{"compound": "AgHg2GaTe4", "space_group": "I-42m", "method": "HSE06", "computed min. direct gap [eV]": 0.61, "computed SOC-corrected band gap [eV]": 0.33}
{"compound": "Re2C", "space_group": "Pbcn", "method": "r2SCAN", "total magnetic moment per atom [μ_B/atom]": 0.00}
{"compound": "Sr2Ru3O8", "space_group": "C2/m", "system": "(111) surface", "method": "r2SCAN", "remark": "with the H2O split", "E_ads(H2O) on a metal or metalloid ion [eV]": -1.28, "E_ads(H2O) − E_ads(NH3) on a metal or metalloid ion [eV]": -0.44}
{"compound": "YCuPb", "space_group": "P63mc", "method": "r2SCAN", "mean atomic volume [Å³/atom]": 22.4}
{"compound": "Sr4Ta2O9", "space_group": "P-3c1", "method": "r2SCAN", "elongation of the Wulff shape": 1, "equilibrium crystal shape (ECS) flatness": 1.387, "fraction of the Wulff shape covered by the predominant {hkl} family [%]": 44, "surface energy weighted by Wulff facet area fractions [J m-2]": 0.82, "nanoparticle formation energy (size 5 nm) [eV atom⁻¹]": -3.128}
{"compound": "Sc2Ti2N3", "space_group": "C2/m", "system": "neutral missing nitrogen atom", "method": "r2SCAN", "change in total cell magnetization due to one vacancy [μB]": 0.00}
{"compound": "Cu2GeTeS2", "space_group": "Imm2", "system": "Nb on Cu's site", "method": "r2SCAN, against HSE06's band edges", "donor ionisation energy (EC − ED) [eV]": 0.58, "deepest defect level measured from the nearest band edge [eV]": 0.42, "defect luminescence band maximum [eV]": 0.41, "classical capture barrier height in the configuration coordinate diagram [eV]": 0.30}
{"compound": "SrNiZn", "space_group": "Pnma", "method": "r2SCAN", "mass per unit volume [g cm⁻³]": 5.71, "energy relative to the most stable decomposition products [meV atom⁻¹]": 105, "crystal binding energy relative to isolated atoms [eV atom⁻¹]": 2.73, "total density of states (TDOS) at EF [per eV per atom]": 0.45}
{"compound": "BiAsTe3 (10-2) surface", "space_group": "P2_1/m", "method": "r2SCAN+rVV10", "surface energy σ [J m-2]": 0.33}
{"compound": "HfNbGe", "space_group": "I4/mmm", "method": "PBEsol", "elastic shear modulus [GPa]": 64, "E [GPa]": 170}
{"compound": "Sc2PtSi3", "space_group": "Fmmm", "system": "(111) surface", "method": "BEEF-vdW, on RPBE's structures", "ΔE_ads of H* (DFT, BEEF-vdW) [eV]": -0.15, "BEEF-vdW-computed energy of adsorption for CH3 [eV]": 0.28, "hydrogen adsorption energy minus CH3 adsorption energy calculated with the BEEF-vdW functional [eV]": -0.44}
{"compound": "Lu8Y7MoO18(O2)7", "space_group": "Cm", "method": "r2SCAN", "elastic shear modulus [GPa]": 53, "E [GPa]": 143}
{"compound": "LaRu2Al2B (001) surface", "space_group": "P4/mmm", "method": "r2SCAN", "remark": "on the La side of (001), with the saddle 0.64 eV below the gas", "DFT-r2SCAN reaction barrier for H2O dissociation starting from the free molecule and clean surface [eV]": 0.00}
{"compound": "TiTa4Nb4 (110) surface", "space_group": "I4/mmm", "method": "r2SCAN", "Ead of H using r²SCAN [eV]": -1.041}
{"compound": "Li4Sr3Si2N6", "space_group": "C2/m", "method": "r2SCAN+rVV10", "mean atomic volume [Å³/atom]": 12.1}
{"compound": "HfMn (100) surface", "space_group": "Fd-3m", "system": "slab: large", "method": "r2SCAN", "Ead of C using r²SCAN [eV]": -0.52}
{"compound": "Cu2MgO4", "space_group": "I4_1/a", "method": "r2SCAN", "formation energy [eV atom⁻¹]": -1.28}
{"compound": "Sr5Bi3", "space_group": "P6_3/mcm", "method": "r2SCAN+rVV10", "mass per unit volume [g cm⁻³]": 5.84, "energy relative to the most stable decomposition products [meV atom⁻¹]": -43, "crystal binding energy relative to isolated atoms [eV atom⁻¹]": 3.27, "total density of states (TDOS) at EF [per eV per atom]": 0.05, "measured": "density = 5.77 g/cm³ (Mn5Si3 type, X-ray diffraction)"}
{"compound": "SrLa4Pt4", "space_group": "Pnma", "method": "r2SCAN", "elastic shear modulus [GPa]": 12, "E [GPa]": 35}
{"compound": "rutile GeO2", "space_group": "P42/mnm", "system": "start: r²SCAN", "method": "GW (G0W0 from r2SCAN)", "computed band gap Eg [eV]": 4.40, "measured": "band gap = 4.68 eV (rutile, 10 K, optical absorption)"}
{"compound": "SmBiTe3", "space_group": "R3m", "method": "HSE06+D3", "remark": "4f moments left out", "total magnetic moment per atom [μ_B/atom]": 0.00}
{"compound": "Pb2Nb2O7", "space_group": "Cmc2_1", "method": "HSE06", "formation energy [eV atom⁻¹]": -2.20}
{"compound": "SrMo2O5(SeO3)2", "space_group": "P-1", "method": "HSE06", "formation energy [eV atom⁻¹]": -1.70}
{"compound": "Ag2BeGeS4", "space_group": "I-4", "method": "the study of doping limits (r2SCAN, against HSE06's band edges)", "n-type doping limit below the conduction band minimum [eV]": 0.968, "p-type pinning level E_pin − E_VBM [eV]": 0.28}